* GeSi13 in Cm: Tersoff (force field) mean atomic volume 20.2 A^3/atom
* Cu₃In₂AlO₆ in C2/m, +2% (001) biaxial strain: GGA-PBEsol lattice parameter a 11.78 Å, lattice parameter b 3.199 Å, unit-cell parameter c 9.183 Å, mass per unit volume 5.944 g cm⁻³, mean distance to the closest neighbouring atom 1.910 Å, shortest bond length from Al to its first coordination sphere 1.904 Å
* TaSbO5 in Pm, +1.6% biaxial strain in the (100) plane, other dimensions held: LDA strain energy E_s 9.788 meV atom⁻¹, half-trace of the in-plane stress tensor (compression negative) 7.543 GPa
* Mg₂SnTiO₆ in Pmm2: revPBE conduction-band effective mass 0.52 m_e
* gallium(II) sulfide in P6₃mc: PBE+D3(BJ) mean atomic volume 21.5 A^3/atom [experimental value: GaS (P63/mmc): volume = 21.57 Å³/atom (diffraction)]
* wurtzite CdSe in P63mc: GGA-PBEsol G_H 14.99 GPa, Hill Young's modulus E_H 41.02 GPa, elastic constant C11 72.73 GPa, elastic constant C12 44.12 GPa, elastic constant C13 37.29 GPa [experimental value: shear modulus = 15.3 GPa, Young's modulus = 41 GPa (polycrystal, 298 K), C11 = 70.46 GPa (hexagonal, single crystal, 298 K), C12 = 45.16 GPa (hexagonal, single crystal, 298 K), C13 = 39.3 GPa (single crystal, 298 K)]
* LaTeF in P4/nmm: GGA-PBEsol mass per unit volume 6.971 g cm⁻³, mean distance to the closest neighbouring atom 2.807 Å, lattice parameter a 4.252 Å, unit-cell parameter c 7.524 Å, average Te-site bond length (13 nearest neighbors) 3.446 Å
* HfZr6CN6 in Cm, +1.5% biaxial strain in the (100) plane, other dimensions held: LDA mean density of states in a window of roughly ±0.4 eV centred on E_F 0.310 states/eV per atom, half-trace of the in-plane stress tensor (compression negative) 9.612 GPa
* Co₃NiCu₄ in C2, +1% biaxial strain in (100), no Poisson relaxation: EAM (force field) strain energy E_s 2.254 meV atom⁻¹, half-trace of the in-plane stress tensor (compression negative) 3.047 GPa
* 2H delafossite copper gallium oxide: GGA-PBEsol lowest zone-center optical phonon frequency (negative if imaginary) 54.28 cm-1, direction-averaged optical dielectric constant 5.932, direction-averaged n(0) 2.436
* aluminum nitride in P6₃/mmc, atoms initially in the NiAs-type arrangement: AM05 calculated smallest direct gap 4.870 eV [experimental value: AlN (F-43m): smallest direct gap = 5.93 eV (film, spectroscopic ellipsometry)]
* monoclinic lanthanum tantalate, uniaxial strain ∥ [010]: +1%, transverse dimensions constant: r²SCAN mean distance to the closest neighbouring atom 2.035 Å, shortest bond length from O to its first coordination sphere 1.924 Å, longest O bond length in the first coordination shell 2.055 Å
* TiMoCr₂ in Fm3̄m: r²SCAN (remark: doubtful: it includes the strain energy of another functional's geometry) ΔH_f 0.14 eV/atom
* dicalcium ferrite in Cc: PBE+U maximum local spin moment 4.210 μ_B [experimental value: Ca2Fe2O5 (Pnma): ordered moment = 4.5 μB (for Fe, 4.2 K)]
* B1 indium(III) nitride: LDA polycrystalline longitudinal sound velocity 6.239 km s⁻¹, speed of sound (shear waves, polycrystal) 3.568 km s⁻¹, elastic Debye temperature θ_D 510.0 K [experimental value: InN (wurtzite, P63mc): Debye temperature = 660 K (calorimetric, calorimetry)]
* In8Te2Se5S, sheet, +3% uniaxial strain in its plane, at right angles to a shortest lattice vector: HSE06@PBE E_vac − E_CBM 4.13 eV
* Cd₃S₂Se in P31m: GGA-PBE conduction-band effective mass 0.11 m_e
* NaLiNb2O6 in R3, +2% biaxial strain in the (0001) plane: GGA-PBEsol directionally averaged hole effective mass (harmonic mean) 3.017 m_e, strain energy E_s 5.023 meV atom⁻¹, half-trace of the in-plane stress tensor (compression negative) 3.774 GPa
* Re₂N₃F₃ in C2, +1.5% [001] uniaxial strain: r²SCAN (remark: doubtful) mean density of states in a window of roughly ±0.2 eV centred on E_F 0.106 states/eV per atom
* macedonite (PTO): GGA-PBE directionally averaged hole effective mass (harmonic mean) 0.457 m_e
* Li₂CSe₃ in C2/m: SevenNet-0 (machine-learned potential) ΔH_f -0.27 eV/atom
* Ga₃AlO₆ in Cm, uniaxial strain ∥ [010]: +2%, transverse dimensions constant: GFN1-xTB (tight binding) strain energy E_s 3.044 meV atom⁻¹, uniaxial stress σ (positive in tension) 4.337 GPa
* B₂NP in Amm2, P = 3 GPa: PET-OMat-S+D3(BJ) (machine-learned potential) mean atomic volume 11.3 A^3/atom
* In₄As₃N in P4̄3m: LDA (remark: doubtful: differences from other cells or methods may come from unequal k-meshes, smearings or other settings) estimated Vickers hardness (empirical correlation) 3.996 GPa, polycrystalline longitudinal sound velocity 4.215 km s⁻¹, speed of sound (shear waves, polycrystal) 2.094 km s⁻¹, elastic Debye temperature θ_D 242.5 K
* HfZrGe₂O₈ in I4̄, +0.75% (001) biaxial strain: GGA-PBEsol lattice parameter a 4.896 Å, unit-cell parameter c 10.44 Å, mass per unit volume 7.205 g cm⁻³, mean distance to the closest neighbouring atom 1.846 Å, shortest bond length from Hf to its first coordination sphere 2.139 Å, longest Hf bond length in the first coordination shell 2.242 Å
* B2 TiCo in Pm3̄m: vdW-DF-cx net magnetic moment μ 0.33 μB per atom
* Ge3Hf3N8 in P-6: TPSS calculated band gap 1.70 eV
* Mg₃PCl₃ in Pm3̄m: GGA-PBEsol (remark: doubtful) directionally averaged hole effective mass (harmonic mean) 0.652 m_e
* In₄NPAs₂ in Cm, ordered, space group Cm, 46% unlike pairs: r²SCAN mean atomic volume 24.1 A^3/atom
* Hg6SeS2Te3 in P31m, -2.25% biaxial strain in the (10-10) plane: GGA-PBEsol unit-cell parameter c 7.074 Å, mass per unit volume 8.016 g cm⁻³, mean distance to the closest neighbouring atom 2.614 Å, shortest bond length from Te to its first coordination sphere 2.744 Å, longest Te bond length in the first coordination shell 2.798 Å, out-of-plane strain ε_⊥ for the (101̄0) orientation 2.764 %
* MgZnW₂O₆ in R3: GGA-PBEsol (remark: without LO-TO splitting) highest optical phonon frequency at Γ 707 cm-1
* sodium metasilicate in Cmc2₁, +2.4% biaxial strain in (010), no Poisson relaxation: PET-MAD-S 1.6 (machine-learned potential) strain energy E_s 6.762 meV atom⁻¹, half-trace of the in-plane stress tensor (compression negative) 3.369 GPa